Al3Pt5 in Pbam, biaxial ε_∥ = -2.4%, (001) plane
functional: PBEsol
distance from Pt to its farthest first-shell neighbor: 3.106 Å
lattice strain perpendicular to the (001) planes: 2.881 %

β-tridymite SiO2 in P63/mmc, +2.4% uniaxial strain along [11-20], other dimensions held
functional: PBEsol
average electron effective mass: 0.56 m₀
expt.: SiO2 (amorphous): electron mass 0.5 m_e (film, tunnelling effective mass, thermally grown thin oxide, Fowler-Nordheim tunnelling)

Cu3Co in Cmmm, biaxial ε_∥ = +1.5%, (001) plane
functional: PBE
net magnetic moment μ: 0.3 Bohr magnetons per atom

K2NiF4-type Ca2SiO4, biaxial ε_∥ = -1%, (110) plane
functional: vdW-DF-cx
energy relative to the unstrained structure: 2.739 meV/atom
mean in-plane normal stress in the tension-positive convention: -4.205 GPa

Nb2Mo4IrPt in Pm, +0.8% uniaxial strain along [010]
functional: PBEsol
computed energy gap: 0.0 eV

Al2LaYO6 in P2_1/c
functional: SevenNet-l3i5 (machine-learned potential)
remark: without LO-TO splitting
maximum zone-center phonon frequency (no LO-TO splitting): 837 cm-1

AgPdMg2 in P4/mmm, +3.6% equibiaxial strain in (110), other strain components zero
functional: PBE
remark: without LO-TO splitting
maximum zone-center phonon frequency (no LO-TO splitting): 240 cm-1

W2Mo in Fmmm
functional: PET-OMAD-S (machine-learned potential)
average volume per atom: 16 A^3/atom

AuAg3Cl4 in P-43m
functional: optB88-vdW
orientationally averaged effective hole mass (harmonic average): 0.761 m₀

In2GaP3 in Imm2, +1.5% uniaxial strain along [100]
functional: GLLB-SC
average electron effective mass: 0.11 m₀

K2Sn2O3 in I213, +0.8% biaxial strain in the (111) plane
functional: PBEsol
remark: doubtful
average electron effective mass: 0.61 m₀

Zn5Pt3 in Pmm2, biaxial ε_∥ = +0.75%, (001) plane
functional: MACE-MPA-0 (machine-learned potential)
average volume per atom: 15 A^3/atom

TaHf5N6 in P2/m
functional: PET-OMat-S (machine-learned potential)
average volume per atom: 11 A^3/atom

Ti5Ge3 in P6_3/mcm
functional: LDA
electronic DOS in a window of about ±0.4 eV centered on the Fermi energy: 0.731 states/eV per atom

Ni2STe in Cm
functional: PBEsol
average volume per atom: 17 A^3/atom

SnGe3Se4 in Cc
functional: rev-vdW-DF2
orientationally averaged effective hole mass (harmonic average): 0.465 m₀
total-energy difference E − E(ordered Pm): -1.949 meV/atom

Al3PAs2 in Imm2, under 6 GPa pressure
functional: GFN1-xTB (tight binding)
lowest Γ-point phonon frequency excluding acoustic modes (imaginary reported as negative): 50.75 cm-1

GaIn4CuS8 in F-43m, biaxial ε_∥ = +2%, (111) plane
functional: PBE
electronic DOS in a window of about ±0.4 eV centered on the Fermi energy: 0.098 states/eV per atom
energy relative to the unstrained structure: 6.481 meV/atom
mean in-plane normal stress in the tension-positive convention: 2.480 GPa

NaCl-type SnS
functional: r²SCAN
average volume per atom: 24 A^3/atom
expt.: volume 24.39 Å³/atom (diffraction)

Cd7S5Se2 in R3m, [1-100] axis strained by +2%, remaining dimensions unchanged
functional: PBEsol
orientationally averaged effective hole mass (harmonic average): 0.270 m₀
energy relative to the unstrained structure: 2.272 meV/atom
uniaxial stress σ (positive in tension): 1.696 GPa

CuAuRb2O2 in C2/m, with the lattice vectors of Cs2AuCuO2
functional: PBEsol
remark: doubtful
average ε_∞: 4.000
long-wavelength index of refraction (isotropic average): 2.000

MoZr2Ti2C5 in R3m, biaxial ε_∥ = +3%, (0001) plane
functional: r²SCAN
computed energy gap: 0.0 eV

ZnMgAl4O8 in F-43m, biaxial ε_∥ = +1%, (111) plane
functional: PBE
orientationally averaged effective hole mass (harmonic average): 1.035 m₀
energy relative to the unstrained structure: 2.363 meV/atom
mean in-plane normal stress in the tension-positive convention: 4.028 GPa

Bi2AuSb2 in Aea2
functional: MACE-MPA-0 (machine-learned potential)
lowest Γ-point phonon frequency excluding acoustic modes (imaginary reported as negative): 14.59 cm-1

FeLiNa3O3 in Cc
functional: PBE+U
maximum local spin moment: 3.670 μ_B

Al2Cu in I4/mmm, +2% uniaxial strain along [100]
functional: PBE
average volume per atom: 15 A^3/atom
expt.: unstrained Al2Cu (I4/mcm): volume 14.96 Å³/atom (diffraction)

Cu3Ni in Cmmm, biaxial ε_∥ = +1.2%, (100) plane
functional: PET-OMat-S (machine-learned potential)
energy relative to the unstrained structure: 2.804 meV/atom
mean in-plane normal stress in the tension-positive convention: 3.247 GPa

Ta6VSiC4 in P-6m2
functional: rSCAN
electronic DOS in a window of about ±0.4 eV centered on the Fermi energy: 0.446 states/eV per atom
near-E_F spin polarization: 13.10 %
maximum local spin moment: 1.917 μ_B

Rb3Sb in Fm-3m, under 2 GPa pressure
functional: r²SCAN
average volume per atom: 38 A^3/atom

Hf4ZrC5 in R-3m
functional: PBE
average volume per atom: 13 A^3/atom

RuLaBa2O6 in R-3
functional: MACE-MPA-0 (machine-learned potential)
E_form: -2.5 eV/atom

Cd4ZnSe5 in Imm2
functional: LDA
average electron effective mass: 0.04 m₀